According to PBEsol, ScInGa₂O₆ (space group Cm, No. 8) (+3% equibiaxial strain in (001), other strain components zero) has a calculated energy gap of 1.84 eV. According to HSE06, Al2S3 (space group Cc) has a calculated energy gap of 4.00 eV. As measured, Al2S3 (α, P61) has a band gap of 4.1 eV (300 K). According to PBE, sodium indate (space group R-3m, No. 166) has a calculated energy gap of 1.93 eV. In experiments on NaInO2 (R-3m), the band gap is 3.9 eV (powder). According to HSE06, Sr₂MnVO₆ (space group Pmm2, No. 25) (using the Ba₂MnVO₆ cell parameters) has a calculated energy gap of 0.00 eV. At the rev-vdW-DF2 level, ordered PbS₀.₅Se₀.₅ (space group P4/nmm, No. 129) (relaxed from the Pmn2_1 phase) shows a calculated energy gap of 0.33 eV. When PbS0.5Se0.5 (alloy, Fm-3m) is measured, the band gap is 0.33 eV (300 K). According to HSE06, SrTiO3 (space group P4mm) has a calculated energy gap of 3.30 eV. Experiment gives SrTiO3 (cubic perovskite) a band gap of 3.25 eV (indirect). According to optB88-vdW, wurtzite gallium nitride has a calculated energy gap of 1.70 eV. As measured, GaN (P63mc) has a band gap of 3.44 eV (direct). According to revPBE, AuYTe₂ (space group P3m1, No. 156) has a calculated energy gap of 0.21 eV. At the GFN1-xTB (tight binding) level, ordered Si₀.₅Ge₀.₅ (space group P-6m2, No. 187) ([11-20] axis strained uniaxially by +0.8%) (remark: doubtful: the gap is so narrow that the bands may be crossed or inverted) shows a calculated energy gap of 0.03 eV. Experimentally, Si0.5Ge0.5 (alloy, amorphous) has an optical gap of 1.43 eV (film, hydrogenated a-Si,Ge:H, about 50 at.% Ge, magnetron sputtered, Tauc plot). According to HSE06@PBE, an isolated sheet of MoSeTe (biaxially strained in plane by -2.4%) has a calculated energy gap of 1.77 eV. At the B3LYP level, CaF2 (space group P42/mnm) (at 2.5 GPa) shows a calculated energy gap of 9.34 eV. In experiments on CaF2 (Fm-3m) at ambient pressure, the band gap is 12.6 eV. At the HSEsol level, LaYSc₂O₆ (space group P4/mmm, No. 123) shows a calculated energy gap of 3.93 eV. According to HSE06, NaCuI₂O₆ (space group Pc, No. 7) has a calculated energy gap of 2.25 eV. At the HSE06 level, ScGe₂NbO₆ (space group Amm2, No. 38) (-2% isotropic strain within the (001) plane) shows a calculated energy gap of 3.98 eV. According to PBEsol, KLiTa2O6 (space group R3) (-1.5% biaxial strain in the (0001) plane) has a calculated energy gap of 2.95 eV. According to B3LYP, gallium phosphide (space group F-43m, No. 216) (using the InP cell parameters) has a calculated energy gap of 0.69 eV. In experiments on unstrained GaP (phase not stated), the band gap is 2.34 eV (indirect, valence band top at zone centre to X). At the HSE06@PBE level, ordered Mg₀.₂₅Cd₀.₂₅Zn₀.₅O (space group Pm, No. 6) ([001] axis strained uniaxially by +1%) shows a calculated energy gap of 2.38 eV. At the vdW-DF-cx level, ZrWO₅ (space group Pmn2₁, No. 31) shows a calculated energy gap of 0.96 eV. According to PBE, Ge2STe (space group Cm) (+1% biaxial strain in the (001) plane) has a calculated energy gap of 0.49 eV. According to HSE06@PBE, epsilon-molybdenum trioxide ([010] axis strained uniaxially by +1%) has a calculated energy gap of 3.26 eV. Measurements on unstrained MoO3 (α) find a band gap of 3.0 eV (approximate, reported values vary from 2.7 to 3.2 eV). At the r²SCAN+rVV10 level, WSnS₄ (space group Pmma, No. 51) (uniaxial ε_[010] = +1%, ε⊥ = 0) (remark: doubtful: it relaxed to a cell whose proportions differ from the given one's by over 8%) shows a calculated energy gap of 0.00 eV. At the HSE06@PBE level, H₂HgSiO₄ (space group Pmc2₁, No. 26) shows a calculated energy gap of 2.32 eV. According to HSE06, Cd₃SSeTe (space group P3m1, No. 156) has a calculated energy gap of 0.56 eV. According to r2SCAN, Hf₂ZrCN (space group R3m, No. 160) (-0.5% isotropic strain within the (0001) plane) has a calculated energy gap of 0.00 eV. According to HSE06@PBE, Br₂Cl₃F₃ (space group Cm, No. 8) (+2.25% equibiaxial strain in (001), other strain components zero) has a calculated energy gap of 3.09 eV. At the PBE level, ordered Ge₂.₅Si₀.₅N₄ (space group Pm, No. 6) ([001] axis strained uniaxially by +2%) shows a calculated energy gap of 2.13 eV. According to r²SCAN+D3(BJ), NbReS₂Te₂ (space group Pmn2₁, No. 31) has a calculated energy gap of 0.00 eV. At the GW (G0W0@PBE) level, aluminum antimonide (space group F-43m, No. 216) (-2.4% isotropic strain within the (001) plane) shows a calculated energy gap of 1.52 eV. Experiment gives unstrained AlSb (sphalerite, F-43m) a band gap of 1.58 eV (300 K, indirect). According to HSE06, NbP (space group I41md) (-3% uniaxial strain along [110]) has a calculated energy gap of 0.00 eV. In the lab, unstrained NbP (non-centrosymmetric tetragonal, I41md) shows a band gap of 0 eV (metallic, no gap). According to PBEsol, WO3 (space group Pm-3m) (-1.5% uniaxial strain along [110], other dimensions held) has a calculated energy gap of 0.54 eV. As measured, unstrained WO3 (P21/c) has a band gap of 2.8 eV (approximate). At the PBE0@PBE level, ZrSi2N4 (space group P21/m) shows a calculated energy gap of 3.99 eV. According to PBE, HgZnGa4S8 (space group C2) (at 6 GPa) has a calculated energy gap of 1.88 eV.